{"compound": "A15 Nb3In", "system": "6 GPa", "method": "r2SCAN meta-GGA", "cell volume per atom [Å3/atom]": 18, "experimental value": "Nb3In (Pm-3n) at ambient pressure: volume = 18.64 Å³/atom (diffraction)"}
{"compound": "BeSe", "space_group": "P-3m1", "method": "M11", "calculated E_g [eV]": 8.1, "experimental value": "BeSe (adamantine, F-43m): band gap = 4.3 eV (300 K)"}
{"compound": "Pb4CdSTe4", "space_group": "R-3m", "method": "r2SCAN meta-GGA", "hole effective mass m_h* harmonically averaged over directions [mₑ]": 0.262}
{"compound": "Y2NbVO8", "space_group": "I-4", "method": "DFT (PBEsol)", "cell volume per atom [Å3/atom]": 12}
{"compound": "Ga3AlP2As2", "space_group": "P3m1", "method": "HSE06 hybrid DFT", "calculated E_g [eV]": 1.9}
{"compound": "cubic perovskite barium metasilicate", "method": "r2SCAN meta-GGA", "remark": "doubtful", "hole effective mass m_h* harmonically averaged over directions [mₑ]": 0.950}
{"compound": "GaInS2", "space_group": "R3m", "method": "DFT (PBEsol)", "remark": "doubtful: it relaxed to a cell whose proportions differ from the given one's by over 8%", "min. optical phonon freq. at Γ (imag. as negative) [cm^-1]": 44.37}
{"compound": "Hf2Ti2CN3", "space_group": "P-3m1", "method": "HSE06 hybrid DFT", "min. optical phonon freq. at Γ (imag. as negative) [cm^-1]": 112.3}
{"compound": "manganese(II) niobate", "space_group": "C2/m", "method": "MS2", "net spin moment [μB per atom]": 0.6}
{"compound": "Mg2Hg3Se3Te2", "space_group": "R3m", "system": "(0001) biaxial strain, ε = -3%", "method": "r2SCAN meta-GGA", "unit cell dimension a [angstrom]": 4.312, "c [angstrom]": 55.28, "theoretical density [g/cm^3]": 6.393, "mean nearest-neighbor separation [angstrom]": 2.649, "shortest Se–X distance (X in the first shell) [angstrom]": 2.562, "maximum distance from Se to its first-shell neighbors [angstrom]": 2.674}
{"compound": "W3Ta", "space_group": "Pm-3n", "method": "DFT (PBEsol)", "cell volume per atom [Å3/atom]": 16}
{"compound": "RuO2", "space_group": "P42/mnm", "system": "+3% biaxial strain in the (110) plane", "method": "DFT-LDA", "electronic DOS in a window of about ±0.2 eV centered on the Fermi energy [states/eV per atom]": 0.625, "strain-induced change in total energy [meV per atom]": 38.72, "mean in-plane normal stress in the tension-positive convention [GPa]": 19.65}
{"compound": "SrRhNi", "space_group": "Imma", "method": "DFT (PBEsol)", "min. optical phonon freq. at Γ (imag. as negative) [cm^-1]": 96.36, "λ_ep": 0.261, "mean free path l_e of conduction electrons at 300 K [nm]": 6.685}
{"compound": "Re9C2N", "space_group": "P-62m", "method": "DFT (PBEsol)", "electronic DOS in a window of about ±0.4 eV centered on the Fermi energy [states/eV per atom]": 0.420, "arithmetic mean of the Voigt and Reuss shear moduli [GPa]": 253.4, "polycrystalline Young's modulus (Hill) [GPa]": 632.6, "Γ-point frequency of the computational cell's topmost phonon branch [cm^-1]": 675.2, "energy of mixing ΔE_mix (reference states: Re3N and Re3C, both in space group P-6m2) [meV per atom]": -8.237, "ν_VRH": 0.248}
{"compound": "LiScS2", "space_group": "P-3m1", "method": "RPA@r2SCAN", "formation enthalpy [eV per atom]": -2.1}
{"compound": "AgGaSe2", "space_group": "P-4m2", "system": "+0.8% uniaxial strain along [110]", "method": "GW (G0W0@r2SCAN)", "calculated lowest direct bandgap [eV]": 0.827, "experimental value": "unstrained AgGaSe2 (chalcopyrite, I-42d): band gap = 1.83 eV (300 K)"}